DFT results

When the (110) surface of zinc-blende AlP (F-43m) (7.7 Å film) is calculated with r²SCAN, the electron affinity is 4.23 eV.

We ran LAK on the (11-20) surface of Cd2SSe (P3m1) (10.5 Å film) and found that its electron affinity is 4.02 eV.

When the (001) surface of Al2SiO5 (Cmcm) (9.1 Å film) is calculated with PBE, the electron affinity is 2.70 eV.

When a two-dimensional crystal of β-lead monoxide (number of layers: 1) is calculated with HSEsol, the electron affinity is 1.84 eV.

When a (100)-oriented surface of rutile-type silicon dioxide (film 6.3 angstroms in thickness) is calculated with RPBE+D3, the electron affinity is 3.96 eV. In the lab, SiO2 (phase not stated) shows an electron affinity of 0.9 eV.

When a (11-20) film of Ga2AlAs3 (about 8 Å thick ({110} on the underlying cubic axes), with Sb for the outermost As) is calculated with HSE06@PBE, the electron affinity is 3.79 eV.

We ran PBEsol on a (10-11)-oriented surface of trigonal Ag2 Ba1 S2 (P-3m1, no. 164) (film 13.5 angstroms in thickness) and found that its electron affinity is 3.97 eV.

When a neutral Hf vacancy in a sheet of HfS2 (36-atom cell) is calculated with revPBE, the electron affinity is 4.97 eV.

We ran HSE06 on a two-dimensional crystal of Hf1 S1 Se1 (remark: doubtful) and found that its electron affinity is 4.84 eV.

We ran PBE on a sheet of Al2InGaSe4 (remark: doubtful) and found that its electron affinity is 3.89 eV.

When a two-dimensional crystal of trigonal Br1 Ge1 I1 (P3m1, no. 156) (number of layers: 1) is calculated with LDA (remark: doubtful), the electron affinity is 3.84 eV.

We ran PBE on a (010)-oriented surface of β-NaFeO2-type zinc germanium nitride (film 16.2 angstroms in thickness) and found that its electron affinity is 4.44 eV.

When the (11-20) surface of InAlN2 (P3m1) (5.0 Å film) is calculated with PBE+D4, the electron affinity is 4.36 eV.

We ran LDA on a (110)-oriented surface of sphalerite zinc(II) selenide (film 5.9 angstroms in thickness) and found that its electron affinity is 4.00 eV. As measured, it has an electron affinity of 4.12 eV ((110) face, photoemission ionisation energy minus band gap).

We ran HSE03 on a neutral Se-on-S antisite (site 1 of 3) in a sheet of Sn2S3Se (36-atom cell) and found that its electron affinity is 5.10 eV.

We ran PBE+D3(BJ) on a (11-20)-oriented surface of rhombohedral aluminium carbide (film 5.0 angstroms in thickness) and found that its electron affinity is 4.38 eV.

We ran WC on a (11-20)-oriented surface of trigonal Al1 B1 N2 (P3m1, no. 156) (film 10.0 angstroms in thickness) and found that its electron affinity is 2.34 eV.

We ran r²SCAN on a (010)-oriented surface of monoclinic sodium cuprate(III) (NaCuO<sub>2</sub>) (C2/m, no. 12) (film 6.9 angstroms in thickness) and found that its electron affinity is 3.47 eV.

When a (11-20)-oriented surface of rhombohedral Li1 Sb1 Te2 (R-3m, no. 166) (film 8.5 angstroms in thickness) is calculated with MS2, the electron affinity is 4.03 eV.

When a (0001) film of Si3N4 (about 7 Å thick, with Sb for the outermost N) is calculated with HSE06@PBE, the electron affinity is 3.44 eV.

When a (100)-oriented surface of beta-gallia (C2/m, no. 12) (film 17.9 angstroms in thickness) is calculated with HSE06@PBE, the electron affinity is 4.41 eV. In experiments on it, the electron affinity is 4 eV (single crystal, (100) face, photoemission spectroscopy).

We ran PBEsol on a (010)-oriented surface of monoclinic Ge3 Si1 Sn2 (Cm, no. 8) (6.4 Å thick hydrogen-passivated film) and found that its electron affinity is 3.57 eV.

We ran r2SCAN+D3(BJ) on the (0001) surface of 4H-Ge (P63/mmc) (13.1 Å film, hydrogen-capped) and found that its electron affinity is 3.97 eV.

We ran HSE06 on a sheet of SiSe2 and found that its electron affinity is 2.94 eV.

We ran LDA on a (100)-oriented surface of orthorhombic C1 Ge1 Sn2 (Pmn2<sub>1</sub>, no. 31) (film 7.8 angstroms in thickness) and found that its electron affinity is 4.38 eV.

We ran PBEsol on a (11-20)-oriented surface of rhombohedral As1 Hg2 I1 (R3m, no. 160) (film 4.5 angstroms in thickness) and found that its electron affinity is 3.66 eV.

We ran HSE06@PBE on a (100)-oriented surface of orthorhombic ordered Ga<sub>0.5</sub>Al<sub>0.5</sub>As (Pmn2<sub>1</sub>, no. 31) (film 4.0 angstroms in thickness) and found that its electron affinity is 3.41 eV.

When a sheet of In2Ga2SSe3 (Cm) (2 layers) is calculated with LDA (remark: doubtful), the electron affinity is 4.55 eV.

We ran HSE06 on a two-dimensional crystal of hexagonal indium monotelluride (InTe) (P6<sub>3</sub>/mmc, no. 194) (2-layer) and found that its electron affinity is 3.82 eV.

We ran PBEsol on a (11-20)-oriented surface of rhombohedral O1 P1 Y1 Zn1 (R-3m, no. 166) (film 9.6 angstroms in thickness) and found that its electron affinity is 2.97 eV.

We ran PBE+D3(BJ) on a two-dimensional crystal of rhombohedral ordered AlTe<sub>0.5</sub>Se<sub>0.5</sub> (R3m, no. 160) (3-layer) (remark: doubtful) and found that its electron affinity is 3.77 eV.

When a (010)-oriented surface of orthorhombic calcium orthoplumbate (Ca<sub>2</sub>PbO<sub>4</sub>) (Pbam, no. 55) (film 9.9 angstroms in thickness) is calculated with HSE06@PBE, the electron affinity is 3.51 eV.